Q: What does DFT-r2SCAN give for a neutral Cd vacancy (site 4 of 6) in Cd3SeTe2 (space group Cm) (36-atom cell, from the pure elements) (remark: doubtful)?
A: The defect formation enthalpy ΔHf is 3.14 eV.

Q: What does DFT (LDA) give for the (100) facet of Ca-Bi compound Ca2Bi3 (space group C2/m, #12) (t_film = 12.0 Å)?
A: The electronic density of states near the Fermi level (within about 0.2 eV) is 0.576 states/eV per atom.

Task: estimate the DFT-PBEsol result for the (100) facet of Mg-Pt-Al compound MgPt5Al2 (space group I4/mmm, #139) (t_film = 8.0 Å).
Answer: work function 4.70 eV

Q: What does DFT-PBEsol give for V5MoMn4 (space group P4/mmm) (remark: without LO-TO splitting)?
A: The highest phonon wavenumber at q = 0 (without LO–TO splitting) is 376 1/cm.

Q: What does DFT-PBEsol give for Fe substituting for Pt in RhPtSi (space group F-43m) (1 in 8)?
A: The ΔE_sub is 1.69 eV.

Task: estimate the rVV10 result for a nanosheet of yttrium gallium iodide (YGaI4) (space group C2/m, #12) (3-layer-thick film).
Answer: computed minimum direct band gap 1.270 eV

Task: estimate the DFT-HSE06 result for a Sr_{Rb} center in rubidium potassium cadmium arsenide (RbKCd2As2) (space group P4mm, #99) (1/4 substitution).
Answer: computed largest Eg near the Fermi energy 0.595 eV and computed energy gap between occupied and unoccupied states 0.000 eV

Task: estimate the DFT-HSE06 result for a neutral Vac_{Te} center (next to 4 Cd and 2 Mg) in ordered Mg0.5Cd0.5Te (space group C2/m, #12) (48-atom host supercell, chemical potentials taken from the elemental phases) (remark: doubtful: it includes the strain energy of another functional's geometry).
Answer: defect formation enthalpy ΔHf 1.13 eV

Task: estimate the DFT (LDA) result for Ca2Y4Au4ZnAgIn6 (space group Imm2, #44).
Answer: computed energy band gap 0.00 eV

Q: What does PET-OMAD-S (machine-learned potential) give for BeCdPb2As4 (space group C2)?
A: The average volume per atom is 26.0 Å³/atom.

Task: estimate the DFT-HSE06 result for the (100) facet of Mg-Ag-Cu compound Mg4AgCu (space group I422, #97) (t_film = 6.5 Å).
Answer: work function 3.31 eV

Q: What does SG4 give for TiV2N (space group P4/nmm)?
A: The average volume per atom is 11.4 Å³/atom.

Q: What does DFT-HSE06 give for the (101) facet of Ca-Y-Au compound CaY2Au3 (space group P4/mmm, #123) (t_film = 10.1 Å)?
A: The work function is 3.36 eV.

Task: estimate the r2SCAN+D3(BJ) result for a neutral Vac_{Se} center (site 1 of 4) in tin platinum selenide (SnPt3Se8) (space group P-3m1, #164) (36 atoms per supercell).
Answer: average outward relaxation of the first-neighbor shell around the defect 0.003 Å and maximum host-atom displacement 0.111 Å

Task: estimate the PBE0-1/3 result for a W_{Ti} center in orthorhombic YTiO3 (1/8 substitution).
Answer: computed largest Eg near the Fermi energy 3.626 eV, computed energy gap between occupied and unoccupied states 3.626 eV and M_tot per cell 10 Bohr magnetons
In experiments on undoped YTiO3 (Pnma), the band gap is 1.0 eV (Mott gap, approximate).

Q: What does DFT-PBEsol give for a neutral Vac_{In} center (site 3 of 4) in scandium indium gallium nitride (ScIn4GaN6) (space group Cm, #8) (36 atoms per supercell)?
A: The computed energy gap between occupied and unoccupied states is 0.184 eV.

Task: estimate the DFT-HSE06 result for a neutral N interstitial in Mo2NiAl9 (space group P1) (36-atom cell).
Answer: electronic density of states near the Fermi level (within about 0.4 eV) 0.251 states/eV per atom

Task: estimate the DFT-PBEsol result for the (101) facet of scandium silicide (Sc5Si3) (space group I4/mcm, #140) (t_film = 7.1 Å).
Answer: electronic density of states near the Fermi level (within about 0.2 eV) 1.139 states/eV per atom

Q: What does DFT-PBEsol give for the (100) facet of ordered MgS0.2Te0.8 (space group I-4m2, #119) (t_film = 9.0 Å) (remark: doubtful: the cells may differ in a second way, such as a distortion that only some of them made, so their differences needn't come from the stated change)?
A: The ionization potential is 5.80 eV.

Q: What does DFT-HSE06 give for lanthanum yttrium scandium oxide (LaYSc2O6) (space group Pmn21, #31)?
A: The average volume per atom is 12.7 Å³/atom.

Q: What does r2SCAN+rVV10 give for the Hf-Ir-Rh-Al compound Hf3Ir2RhAl3 (space group P-62m, #189)?
A: The electronic density of states near the Fermi level (within about 0.2 eV) is 0.443 states/eV per atom.

Task: estimate the HSE12 result for the (100) surface of LuFe4Ge2 (space group P42/mnm) (7.0 Å film).
Answer: computed energy band gap 0.00 eV

Q: What does BLYP give for Sr2Sb2O2S3 (space group C2/m, #12)?
A: The computed largest Eg near the Fermi energy is 1.144 eV and the computed energy gap between occupied and unoccupied states is 1.144 eV.
In the lab, Sr2Sb2O2S3 (P21/c) shows a band gap of 2.44 eV (powder, diffuse reflectance).

Q: What does vdW-DF3-opt1 give for the (110) facet of ordered Hf0.5Ti1.5Cu (space group P4mm, #99) (t_film = 4.2 Å) (remark: doubtful: it includes the strain energy of another functional's geometry)?
A: The surface formation energy is 2.08 J/m^2.

Task: estimate the r2SCAN+SOC result for the (0001) facet of Mg-Ir-Cu compound Mg4IrCu2 (space group R-3m, #166) (t_film = 14.1 Å).
Answer: surface formation energy 0.90 J/m^2

Task: estimate the SevenNet-l3i5 (machine-learned potential) result for a neutral O_{i} center in barium strontium aluminum oxide (BaSrAl4O8) (space group Imm2, #44) (28-atom host supercell, chemical potentials taken from the elemental phases).
Answer: defect formation enthalpy ΔHf 1.35 eV

Q: What does DFT-r2SCAN give for the Ti-Ta-W compound TiTaW2 (space group F-43m, #216)?
A: The lattice parameter a is 6.397 Å.

Task: estimate the DFT-HSE06 result for a Sb_{As} center (site 2 of 3) in indium gallium arsenide (InGa6As7) (space group R3, #146) (1/14 substitution).
Answer: computed largest Eg near the Fermi energy 1.048 eV and computed energy gap between occupied and unoccupied states 1.048 eV

Task: estimate the optB88-vdW result for barium copper sulfide (BaCu3S3) (space group R-3, #148).
Answer: electronic density of states near the Fermi level (within about 0.4 eV) 0.644 states/eV per atom

Q: What does MACE-MPA-0 (machine-learned potential) give for the (001) surface of NaSO2 (space group P2/c) (14.4 Å film)?
A: The surface formation energy is 0.29 J/m^2.

Q: What does DFT-r2SCAN give for a neutral Pt_{Ru} center in Ru-Pt compound RuPt (space group R-3m, #166) (32 atoms per supercell)?
A: The electronic density of states near the Fermi level (within about 0.4 eV) is 1.256 states/eV per atom.

Q: What does DFT (LDA) give for platinum zinc antimonide (Pt6ZnSb) (space group P4/mmm, #123)?
A: The electronic density of states near the Fermi level (within about 0.4 eV) is 0.502 states/eV per atom.